First-principles data

We ran r²SCAN on Al3 Co1 Cu2 in P-3m1, trigonal and found that its mean atomic volume is 12 A^3/atom.
When Al1 Mo4 Ti1 W2 in R-3m, rhombohedral (R-3m atomic arrangement with 100% mixed pairs) is calculated with EAM (force field), the mean atomic volume is 16 A^3/atom.
We ran PET-OMat-S (machine-learned potential) on Cu6 Sn1 Sr2 in C2/m, monoclinic and found that its mean atomic volume is 19 A^3/atom.
When Co7 Pd1 in P-6m2, hexagonal is calculated with EAM (force field), the mean atomic volume is 12 A^3/atom.
We ran PET-OMat-S (machine-learned potential) on Al1 Co1 Ti2 in I4/mmm, tetragonal and found that its mean atomic volume is 14 A^3/atom.
We ran r²SCAN+rVV10 on Al3 Ir1 Mo3 Pt1 in P3, trigonal (P3 atomic arrangement with 50% mixed pairs) and found that its mean atomic volume is 15 A^3/atom.
When Ag2 Cu1 In1 in P3m1, trigonal (at 16 gigapascals) is calculated with SCAN, the mean atomic volume is 15 A^3/atom.
When ThSi2-type yttrium disilicide (+1.2% equibiaxial strain in (001)) is calculated with HSE, the mean atomic volume is 19 A^3/atom. In experiments on unstrained YSi2 (P6/mmm), the volume is 17.53 Å³/atom (diffraction).
When Hf1 N2 Pb1 in P4/nmm, tetragonal is calculated with HSE, the mean atomic volume is 16 A^3/atom.
We ran HSE on Gd3 Si2 in P4/mbm, tetragonal and found that its mean atomic volume is 24 A^3/atom.
When Be1 Hg5 Se5 Te1 in Pmm2, orthorhombic is calculated with PET-OMAD-S (machine-learned potential), the mean atomic volume is 27 A^3/atom.
When In1 Rh3 Zn2 in P4/mmm, tetragonal is calculated with MS0 (remark: doubtful: the cell isn't fully relaxed), the mean atomic volume is 14 A^3/atom.
When Cu5 Ru3 Ta8 in P4mm, tetragonal is calculated with HSE, the mean atomic volume is 15 A^3/atom.
When InAl3SbAs3 in P3m1 (-2% biaxial strain in the (0001) plane) is calculated with HSE, the mean atomic volume is 25 A^3/atom.
We ran r²SCAN+D3(BJ) on Bi2 P1 Te3 in Cm, monoclinic and found that its mean atomic volume is 32 A^3/atom.
When Ge1 Si7 Sn4 in P3m1, trigonal is calculated with r²SCAN, the mean atomic volume is 25 A^3/atom.
When Br2 I2 K2 Te1 in Pmmn, orthorhombic is calculated with PET-OMAD-S (machine-learned potential), the mean atomic volume is 38 A^3/atom.
We ran r²SCAN+SOC on lead polonide in F-43m, cubic and found that its mean atomic volume is 51 A^3/atom. When PbPo (Fm-3m) is measured, the volume is 35.77 Å³/atom (diffraction).
We ran HSE06+D3 on Al1 Cl6 Y1 in C2, monoclinic and found that its mean atomic volume is 27 A^3/atom.
We ran PET-OMat-S (machine-learned potential) on Ag1 Au1 Pd2 W2 in Imma, orthorhombic (at 4 gigapascals) and found that its mean atomic volume is 16 A^3/atom.
When Ge1 I2 La2 in R-3m, rhombohedral (at 6 gigapascals) is calculated with LDA, the mean atomic volume is 31 A^3/atom. As measured, Ge1 I2 La2 (R-3m) at ambient pressure has a volume of 37.51 Å³/atom (diffraction).
We ran SG4 on LaAg2Sn2 in I4/mmm and found that its mean atomic volume is 24 A^3/atom.
We ran HSE on Bi2 Ge2 Te5 in P1, triclinic and found that its mean atomic volume is 33 A^3/atom.
We ran EAM (force field) on Au5 Mo1 in P2/m, monoclinic (-0.8% equibiaxial strain in (001)) and found that its mean atomic volume is 17 A^3/atom.
When hexagonal molybdenum disilicide (+0.8% equibiaxial strain in (10-10)) is calculated with PET-OMat-S+D3(BJ) (machine-learned potential), the mean atomic volume is 13 A^3/atom. Measurements on unstrained MoSi2 (I4/mmm) find a volume of 13.42 Å³/atom (diffraction).
When CaFeO2 in P4/mmm (at 4 GPa) is calculated with GGA-PBEsol, the mean atomic volume is 11 A^3/atom. Experiment gives CaFeO2 (P4/mmm) at ambient pressure a volume of 12.69 Å³/atom (diffraction).
When Cr5 Ta3 in Cmmm, orthorhombic (uniaxially strained by +1.5% along [010]) is calculated with PET-OMAD-S (machine-learned potential), the mean atomic volume is 14 A^3/atom.
When Ba1 La2 Nb2 O9 in I4/mmm, tetragonal (uniaxially strained by -1% along [100]) is calculated with HSE, the mean atomic volume is 14 A^3/atom.
When Cu1 Fe1 Ge1 in Cmcm, orthorhombic is calculated with GGA-PBEsol, the mean atomic volume is 12 A^3/atom.
When Al1 Ga2 N3 in P3m1, trigonal (-2% equibiaxial strain in (0001)) is calculated with PET-OMat-S (machine-learned potential), the mean atomic volume is 11 A^3/atom.
We ran GGA-PBEsol on Y3AlN in Pm-3m and found that its mean atomic volume is 21 A^3/atom.
When TaGeW2Si2 in Amm2 is calculated with r²SCAN, the mean atomic volume is 15 A^3/atom.